First-principles data

When Na₂MnScSe₄ (space group P2/m, No. 10) is calculated with r²SCAN, the local magnetic moment on Mn is 4.01 μB. We ran r2SCAN+U on CsCeZn2Br8 (space group R-3) and found that its local magnetic moment on Ce is 1.01 μB. We ran r2SCAN+rVV10 on NiPtSe4 (space group P2/m) and found that its local magnetic moment on Ni is 0.26 μB. When GdB₆O₉(OH)₃ (space group R3c, No. 161) is calculated with r²SCAN, the local magnetic moment on Gd is 6.90 μB. We ran r2SCAN+U on NiIrF₆ (space group R3̄, No. 148) and found that its local magnetic moment on Ni is 1.75 μB, its local magnetic moment on Ir is 0.54 μB and its local magnetic moment on F is 0.07 μB. We ran r²SCAN on YVGe (space group P4/nmm, No. 129) and found that its local magnetic moment on Y is 0.21 μB and its local magnetic moment on V is 0.04 μB. When VMn₂Fe₅ (space group I4/mmm, No. 139) is calculated with r²SCAN, the local magnetic moment on V is -1.82 μB and the local magnetic moment on Mn is 3.28 μB. We ran r²SCAN on Hf₂Ni₉Cu (space group P4/mmm, No. 123) and found that its local magnetic moment on Hf is -0.03 μB and its local magnetic moment on Cu is 0.06 μB. We ran r2SCAN+rVV10 on Y₆NiBi₂ (space group P6̄2m, No. 189) and found that its local magnetic moment on Ni is 0.23 μB and its local magnetic moment on Bi is -0.03 μB. We ran r²SCAN on Eu2Cu(SO4)2(TeO3)2 (space group P-1) and found that its local magnetic moment on Eu is 6.09 μB and its local magnetic moment on Cu is 0.50 μB. We ran r²SCAN on EuCo₂As₂ (space group I4/mmm, No. 139) and found that its local magnetic moment on Eu is 6.76 μB and its local magnetic moment on Co is 0.93 μB. Experiment gives it an ordered moment of 7.26 μB (for Eu, at a low temperature, by neutron diffraction). We ran r2SCAN+rVV10 on Np(PO4)F2 (space group Pmmn) and found that its local magnetic moment on Np is 1.73 μB and its local magnetic moment on F is -0.04 μB. We ran r2SCAN+U on Fe₂Sc₂O₇ (space group Fd3̄m, No. 227) and found that its local magnetic moment on Fe is 3.56 μB. When Eu3InO (space group Pm-3m) is calculated with r2SCAN+rVV10, the local magnetic moment on Eu is 6.66 μB and the local magnetic moment on O is -0.10 μB. We ran r²SCAN on LaY₈ (space group Fmm2, No. 42) and found that its local magnetic moment on La is -0.07 μB. When EuMo₆S₈ (space group R3̄, No. 148) is calculated with r²SCAN, the local magnetic moment on Eu is 6.64 μB.